Computed values

## CrC6O6 (space group #62)
PBE+U results
calculated smallest direct gap: 3.85 eV

## CdMoTeO6 (space group P-421m)
HSE06 results
calculated energy gap: 4.53 eV
measured: band gap = 3.59 eV (tetragonal)

## CsCl-type ZrIr
rVV10 results
volume: 18.5 Å3/atom
measured: volume = 18.26 Å³/atom (diffraction)

## LiCrGe2O6 pyroxene
PBEsol results
Cr spin moment: 2.27 Bohr magnetons
measured: ordered moment = 2.33 μB (for Cr)

## Ag8SnSe6 (space group Pmn21), on the r2SCAN structure
HSE06 results
remark: it relaxed far from the starting structure
calculated energy gap: 0.82 eV
measured: band gap = 0.8 eV (powder, optical absorption)

## skutterudite CeOs4P12
r2SCAN, corrected for spin-orbit coupling results
enthalpy of formation: -0.71 eV per atom

## holmium vanadium oxide HoVO4 (space group #141)
BLYP results
volume: 13.8 Å3/atom
measured: volume = 13.30 Å³/atom (diffraction)

## Rb3Ti3O(PO4)3(P2O7) (space group #29)
HSEsol results
volume: 13.6 Å3/atom

## orthorhombic perovskite NaMnF3
BEEF-vdW results
Mn spin moment: 4.24 Bohr magnetons

## Gd5Si3 (space group P63/mcm)
optB88-vdW results
unit-cell parameter a: 8.557 angstrom
unit-cell parameter c: 6.409 angstrom
measured: a = 8.51, c = 6.39 Å (Mn5Si3 type)

## L12 ScAl3 (space group Pm-3m)
LDA results
isotropic shear modulus: 79.0 GPa
isotropic Young's modulus: 186 GPa
effective isotropic Poisson ratio: 0.179
elastic modulus C11: 200 GPa
elastic modulus C12: 45.1 GPa
elastic modulus C13: 45.1 GPa
measured: shear modulus = 68 GPa, Young's modulus = 166 GPa (295 K), Poisson's ratio = 0.201

## nickel boride Ni2B (space group #140)
rVV10 results
enthalpy of formation: -0.23 eV per atom
measured: formation enthalpy = -63.8 kJ/mol, or -0.22 eV/atom (tetragonal, 298 K)

## lanthanum cobalt germanide LaCoGe3 (space group #107)
MS2 results
unit-cell parameter a: 4.306 angstrom
unit-cell parameter c: 9.740 angstrom
measured: a = 4.351, c = 9.872 Å (tetragonal BaNiSn3 type, 300 K, powder X-ray diffraction)

## LiSrAlF6 (LiSAF)
r2SCAN+D3 results
elastic modulus C33: 106 GPa
elastic modulus C44: 47.5 GPa
elastic modulus C66: 33.2 GPa

## thallium tin sulfide Tl2SnS3 (space group #12), structure relaxed with r2SCAN+rVV10
G0W0@r2SCAN, plus r2SCAN's shift by spin-orbit coupling results
calculated smallest direct gap: 1.85 eV
measured: band gap = 1.44 eV (monoclinic)

## hcp Ho
optB86b-vdW results
remark: 4f moments left out
net magnetization: 0.00 μ_B/atom
measured: saturation moment per atom = 10.3 μB